DFT results

antifluorite Li2Se (Fm-3m), +1% biaxial strain in the (001) plane
functional: DFT (PBEsol)
compression modulus: 33 GPa

rock-salt CaO
functional: DFT (PBEsol)
compression modulus: 116 GPa
observed: bulk modulus = 114.7 GPa (lime, 298 K, adiabatic, from single-crystal constants)

Mo3Ti (Cmmm)
functional: PET-OMAD-S (machine-learned potential)
compression modulus: 210 GPa

rock-salt CsF (Fm-3m)
functional: SCAN
compression modulus: 28 GPa
observed: bulk modulus = 25 GPa

zinc-blende AlSb
functional: DFT (PBEsol)
compression modulus: 54 GPa
observed: bulk modulus = 57.3 GPa (4-coordinated)

TiSi3C4 (P-4m2)
functional: DFT (PBEsol)
compression modulus: 205 GPa

ordered AlAs0.5Sb0.5 (P-4m2)
functional: PET-OMat-S (machine-learned potential)
compression modulus: 58 GPa

NaCl-type LiBr, under 5 GPa
functional: DFT (PBE)
compression modulus: 46 GPa
observed: LiBr (Fm-3m) at ambient pressure: bulk modulus = 24.7 GPa

V2TaB6 (R-3m)
functional: DFT (PBEsol)
compression modulus: 303 GPa

rock-salt CdS (Fm-3m)
functional: PET-OMAD-S (machine-learned potential)
compression modulus: 77 GPa
observed: CdS (wurtzite, P63mc): bulk modulus = 62 GPa (298 K)

ordered Sn0.125Si0.875 (P-43m)
functional: PET-OMAD-S (machine-learned potential)
compression modulus: 80 GPa

NbRu2Al (Fm-3m), at 12 GPa
functional: DFT (PBEsol)
compression modulus: 302 GPa

scheelite-type BaMoO4 (I41/a), at 12 GPa
functional: PET-OMAD-S (machine-learned potential)
compression modulus: 112 GPa
observed: BaMoO4 (scheelite, I41/a): bulk modulus = 56 GPa (high-pressure synchrotron powder X-ray diffraction)

AlPt2Ta (P4/mmm)
functional: DFT (PBEsol)
compression modulus: 233 GPa

Si2As2O (Cmc21)
functional: DFT (PBEsol)
compression modulus: 32 GPa

zinc-blende BP (F-43m), under 20 GPa
functional: DFT (PBEsol)
compression modulus: 241 GPa
observed: BP (F-43m) at ambient pressure: bulk modulus = 169 GPa

Hf2TiC2N (P-3m1)
functional: DFT (PBEsol)
compression modulus: 264 GPa

W5Mo3 (R32)
functional: PET-OMat-S (machine-learned potential)
compression modulus: 261 GPa

hexagonal La2O2S, under 8 GPa
functional: DFT (PBEsol)
compression modulus: 143 GPa

gamma-AlTi (P4/mmm)
functional: DFT (PBEsol)
compression modulus: 121 GPa
observed: AlTi (γ, P4/mmm): bulk modulus = 111 GPa

Al5MoWTi (P4/mmm)
functional: PET-OMat-S (machine-learned potential)
compression modulus: 135 GPa

MoWC (P3m1)
functional: PET-OMat-S (machine-learned potential)
compression modulus: 279 GPa

zircon-type LuVO4 (I41/amd), at 9 GPa
functional: DFT (PBEsol)
compression modulus: 190 GPa
observed: LuVO4 (I41/amd): bulk modulus = 147 GPa (powder, high-pressure X-ray diffraction in methanol-ethanol)

YAl2 (Fd-3m)
functional: DFT (PBEsol)
compression modulus: 84 GPa
observed: bulk modulus = 80 GPa